DFT results

Within GGA-PBEsol, Gd<sub>2</sub>CuO<sub>4</sub> (gadolinium copper oxide) (I4/mmm) (-1% uniaxial strain along [110]) is found to have a theoretical energy gap of 0.00 eV. Measurements on unstrained Gd2CuO4 (I4/mmm) find an optical gap of 1.36 eV.
Ba<sub>4</sub>SbNbS<sub>8</sub> (C2/m) (+2.4% uniaxial strain along [010]) was studied in GGA-PBE, where its theoretical energy gap equals 0.00 eV.
Within LDA, ordered Sn<sub>0.5</sub>Si<sub>0.5</sub>O<sub>2</sub> (C2) (+1.6% uniaxial strain along [010]) is found to have a theoretical energy gap of 2.76 eV.
Within AM05, MgSiN2 (R3m) (+1.5% biaxial strain in the (0001) plane) is found to have a theoretical energy gap of 1.32 eV. Experiment gives unstrained MgSiN2 (Pna21) a band gap of 5.6 eV (X-ray emission and absorption).
Within WC, the La-Cd-Sn compound La<sub>2</sub>CdSn (Amm2) is found to have a theoretical energy gap of 0.00 eV.
the Pd-Pt-Mn compound PdPtMn<sub>2</sub> (F-43m) was studied in rSCAN (remark: not the ground state), where its theoretical energy gap equals 0.00 eV.
Within GGA-PBE, Ta<sub>3</sub>RuS<sub>7</sub>Se (P3m1) is found to have a theoretical energy gap of 0.00 eV.
Within GGA-PBE, Mg<sub>6</sub>ZnO<sub>7</sub> (magnesium zinc oxide) (R-3m) (+1% biaxial strain in the (11-20) plane, other dimensions held) is found to have a theoretical energy gap of 3.16 eV.
ordered Cd<sub>0.75</sub>Zn<sub>0.25</sub>Te (Cm) (-1.5% biaxial strain in the (001) plane) was studied in HSE06@PBE, where its theoretical energy gap equals 1.45 eV.
Within HSE06@PBE, SnGeSi2O8 (Pm) (-2.25% biaxial strain in the (100) plane, other dimensions held) is found to have a theoretical energy gap of 4.95 eV.
A 2D sheet of BiSbCl<sub>6</sub> was studied in WC, where its theoretical energy gap equals 2.86 eV.
Within GFN1-xTB (tight binding), WSSe (P3m1) is found to have a theoretical energy gap of 1.16 eV. Measurements on WSSe (P3m1) find an optical gap of 1.84 eV (film, 1 layer, photoluminescence band centre).
SiO<sub>2</sub> (P6<sub>2</sub>22) (+1% uniaxial strain along [0001], other dimensions held) was studied in HSE, where its theoretical energy gap equals 7.46 eV. Experiment gives unstrained SiO2 (phase not stated) a band gap of 9.0 eV (indirect).
Within HSE06@PBE, NaAsSeTe (R3m) is found to have a theoretical energy gap of 1.42 eV.
ordered W<sub>0.5</sub>Mo<sub>0.5</sub>N (Imm2) (+3.6% biaxial strain in the (001) plane) was studied in GGA-PBE, where its theoretical energy gap equals 0.00 eV.
Within GGA-PBE, Hf<sub>4</sub>Co<sub>7</sub>Ge<sub>6</sub> (hafnium cobalt germanide) (Im-3m) (+3% shear strain between [110] and [001]) is found to have a theoretical energy gap of 0.00 eV.